Calculated properties

Q: What does vdW-DF-cx give for face-centered cubic rhodium metal?
A: The aggregate shear modulus is 170 GPa, the isotropic Young's modulus is 427 GPa, the isotropic Poisson ratio ν is 0.256, the elastic constant C11 is 460 GPa, the elastic constant C12 is 207 GPa and the elastic constant C13 is 207 GPa.
When it is measured, the shear modulus is 147 GPa (fcc, 298 K, annealed), the Young's modulus is 386 GPa (fcc), the Poisson's ratio is 0.26 (fcc, 298 K, annealed), the C11 is 413 GPa (fcc, 300 K) and the C12 is 194 GPa (single crystal).

Task: estimate the r²SCAN+D4 result for TbN (Fm-3m).
Answer: aggregate shear modulus 132 GPa, isotropic Young's modulus 315 GPa, isotropic Poisson ratio ν 0.198, elastic constant C11 360 GPa, elastic constant C12 80.7 GPa and elastic constant C13 80.7 GPa

Task: estimate the revPBE result for chromium germanium carbide MAX phase (P63/mmc).
Answer: aggregate shear modulus 85.3 GPa, isotropic Young's modulus 219 GPa, isotropic Poisson ratio ν 0.285, elastic constant C11 270 GPa, elastic constant C12 122 GPa and elastic constant C13 109 GPa
In the lab, it shows a shear modulus of 80 GPa (ultrasound), a Young's modulus of 245 GPa and a Poisson's ratio of 0.29 (ultrasound).

Task: estimate the revPBE result for RuO2 (Pa-3).
Answer: aggregate shear modulus 144 GPa, isotropic Young's modulus 367 GPa, isotropic Poisson ratio ν 0.270, elastic constant C11 442 GPa, elastic constant C12 177 GPa and elastic constant C13 177 GPa

Q: What does r²SCAN0 give for titanium tin carbide MAX phase (P63/mmc)?
A: The aggregate shear modulus is 114 GPa, the isotropic Young's modulus is 276 GPa, the isotropic Poisson ratio ν is 0.209, the elastic constant C11 is 319 GPa, the elastic constant C12 is 94.7 GPa and the elastic constant C13 is 69.5 GPa.
Experimentally, it has a shear modulus of 83.9 GPa, a Young's modulus of 207.4 GPa and a Poisson's ratio of 0.24.

Q: What does BLYP give for hexagonal Ti2GaN (P63/mmc)?
A: The aggregate shear modulus is 95.0 GPa, the isotropic Young's modulus is 233 GPa, the isotropic Poisson ratio ν is 0.226, the elastic constant C11 is 263 GPa, the elastic constant C12 is 72.0 GPa and the elastic constant C13 is 88.0 GPa.

Q: What does AM05 give for hexagonal chromium gallium carbide (P63/mmc)?
A: The aggregate shear modulus is 134 GPa, the isotropic Young's modulus is 330 GPa, the isotropic Poisson ratio ν is 0.231, the elastic constant C11 is 361 GPa, the elastic constant C12 is 91.2 GPa and the elastic constant C13 is 142 GPa.

Task: estimate the DFT-r2SCAN result for PbF2 (Fm-3m).
Answer: aggregate shear modulus 24.6 GPa, isotropic Young's modulus 66.6 GPa, elastic constant C12 59.0 GPa and elastic constant C13 59.0 GPa
As measured, it has a shear modulus of 22.43 GPa (fluorite, 298 K, Hill average of single-crystal elastic constants, resonance), a Young's modulus of 60.6 GPa (β) and a C12 of 47.2 GPa (fluorite, single crystal).

Q: What does HSE06+D3 give for cubic Y2O3 (Ia-3)?
A: The aggregate shear modulus is 68.5 GPa, the isotropic Young's modulus is 179 GPa, the isotropic Poisson ratio ν is 0.310, the elastic constant C11 is 232 GPa, the elastic constant C12 is 119 GPa and the elastic constant C13 is 119 GPa.
When it is measured, the shear modulus is 67 GPa, the Young's modulus is 173 GPa, the Poisson's ratio is 0.3 (cubic, 293 to 1273 K), the C11 is 233 GPa (cubic, single crystal, 298 K) and the C12 is 101 GPa (cubic, single crystal, 298 K).

Task: estimate the BLYP result for ZB gallium(III) arsenide.
Answer: aggregate shear modulus 37.6 GPa, isotropic Young's modulus 90.0 GPa, isotropic Poisson ratio ν 0.197, elastic constant C11 86.0 GPa, elastic constant C12 31.3 GPa and elastic constant C13 31.3 GPa
As measured, GaAs (F-43m) has a shear modulus of 46.6 GPa, a Young's modulus of 116 GPa, a Poisson's ratio of 0.24, a C11 of 118.1 GPa and a C12 of 53.8 GPa (zincblende, 300 K, recommended value).

Task: estimate the BEEF-vdW result for CuSiO3·H2O dioptase.
Answer: aggregate shear modulus 37.2 GPa, isotropic Young's modulus 97.3 GPa, isotropic Poisson ratio ν 0.308, elastic constant C11 135 GPa, elastic constant C12 62.9 GPa and elastic constant C13 55.1 GPa

Q: What does LAK give for L10 titanium aluminide?
A: The aggregate shear modulus is 81.8 GPa, the isotropic Young's modulus is 199 GPa, the isotropic Poisson ratio ν is 0.216, the elastic constant C11 is 235 GPa, the elastic constant C12 is 40.2 GPa and the elastic constant C13 is 75.9 GPa.
In experiments on TiAl (γ, P4/mmm), the shear modulus is 75.7 GPa (298 K), the Young's modulus is 170 GPa (298 K, approximate) and the Poisson's ratio is 0.238.

Q: What does vdW-DF3-opt2 give for Zr2InC MAX phase?
A: The aggregate shear modulus is 85.9 GPa, the isotropic Young's modulus is 210 GPa, the isotropic Poisson ratio ν is 0.220, the elastic constant C11 is 259 GPa, the elastic constant C12 is 66.1 GPa and the elastic constant C13 is 63.2 GPa.

Task: estimate the DFT-PBEsol result for chalcopyrite zinc tin arsenide.
Answer: aggregate shear modulus 32.4 GPa, isotropic Young's modulus 82.7 GPa, isotropic Poisson ratio ν 0.274, elastic constant C11 88.8 GPa, elastic constant C12 47.0 GPa and elastic constant C13 46.6 GPa
As measured, it has a Young's modulus of 98 GPa.

Q: What does rVV10 give for ilmenite magnesium metatitanate?
A: The aggregate shear modulus is 85.5 GPa, the isotropic Young's modulus is 219 GPa, the isotropic Poisson ratio ν is 0.278, the elastic constant C11 is 315 GPa, the elastic constant C12 is 132 GPa and the elastic constant C13 is 85.4 GPa.

Task: estimate the optB86b-vdW result for chalcopyrite AGSe (I-42d).
Answer: aggregate shear modulus 13.7 GPa, isotropic Young's modulus 38.0 GPa, isotropic Poisson ratio ν 0.383, elastic constant C11 70.4 GPa, elastic constant C12 46.7 GPa and elastic constant C13 47.5 GPa
Measurements on AgGaSe2 (I-42d) find a C11 of 80.1 GPa (inelastic neutron scattering), a C12 of 51.6 GPa (inelastic neutron scattering) and a C13 of 52.6 GPa (inelastic neutron scattering).

Task: estimate the vdW-DF3-opt2 result for galenobismutite (PbBi2S4).
Answer: aggregate shear modulus 26.8 GPa, isotropic Young's modulus 69.0 GPa, isotropic Poisson ratio ν 0.285, elastic constant C11 80.3 GPa, elastic constant C12 35.7 GPa and elastic constant C13 32.0 GPa

Task: estimate the DFT-PBEsol result for θ-copper dialuminide.
Answer: aggregate shear modulus 43.8 GPa, isotropic Young's modulus 116 GPa, isotropic Poisson ratio ν 0.324, elastic constant C11 189 GPa, elastic constant C12 77.4 GPa and elastic constant C13 65.2 GPa
In the lab, it shows a shear modulus of 41.4 GPa (4.2 K, ultrasonic pulse-echo), a Young's modulus of 110 GPa and a Poisson's ratio of 0.34 (4.2 K, ultrasonic pulse-echo).

Q: What does DFT-HSE06 give for chalcopyrite silver thiogallate (I-42d)?
A: The aggregate shear modulus is 22.6 GPa, the isotropic Young's modulus is 60.7 GPa, the isotropic Poisson ratio ν is 0.344, the elastic constant C11 is 87.2 GPa, the elastic constant C12 is 54.6 GPa and the elastic constant C13 is 55.3 GPa.
In the lab, AgGaS2 (I-42d) shows a shear modulus of 19 GPa, a Young's modulus of 52 GPa, a Poisson's ratio of 0.37, a C11 of 86.5 GPa (chalcopyrite), a C12 of 58.4 GPa (tetragonal, single crystal, 298 K) and a C13 of 59.2 GPa (tetragonal, single crystal, 298 K).

Q: What does r²SCANh give for olivine cobalt(II) orthosilicate?
A: The aggregate shear modulus is 66.5 GPa, the isotropic Young's modulus is 175 GPa, the isotropic Poisson ratio ν is 0.312, the elastic constant C11 is 207 GPa, the elastic constant C12 is 106 GPa and the elastic constant C13 is 109 GPa.
In experiments on Co2SiO4 (Pnma), the shear modulus is 62 GPa (olivine, single crystal, 298 K, Hill average of single-crystal constants, resonance) and the Poisson's ratio is 0.316 (olivine, single crystal, 298 K, Hill average of single-crystal constants, resonance).

Q: What does r²SCANh give for triclinic FeGe(OH)6 (P1)?
A: The aggregate shear modulus is 52.5 GPa, the isotropic Young's modulus is 131 GPa and the isotropic Poisson ratio ν is 0.244.

Q: What does RPBE give for cubic boron nitride (F-43m)?
A: The aggregate shear modulus is 371 GPa, the isotropic Young's modulus is 828 GPa, the isotropic Poisson ratio ν is 0.115, the elastic constant C11 is 758 GPa, the elastic constant C12 is 159 GPa and the elastic constant C13 is 159 GPa.
As measured, it has a shear modulus of 409 GPa (cubic, isotropic average), a Young's modulus of 850 GPa (cubic, polycrystal, bulk, 100 nm indent depth, nanoindentation), a Poisson's ratio of 0.15 (cubic), a C11 of 820 GPa (cubic, 298 K) and a C12 of 190 GPa (cubic, 298 K).

Q: What does AM05 give for monoclinic indium niobate (P2/c)?
A: The aggregate shear modulus is 63.2 GPa, the isotropic Young's modulus is 169 GPa, the isotropic Poisson ratio ν is 0.335, the elastic constant C11 is 250 GPa, the elastic constant C12 is 142 GPa and the elastic constant C13 is 143 GPa.

Q: What does rev-vdW-DF2 give for CsCl-type TmCd (Pm-3m)?
A: The aggregate shear modulus is 29.2 GPa, the isotropic Young's modulus is 76.4 GPa, the isotropic Poisson ratio ν is 0.307, the elastic constant C11 is 84.7 GPa, the elastic constant C12 is 56.8 GPa and the elastic constant C13 is 56.8 GPa.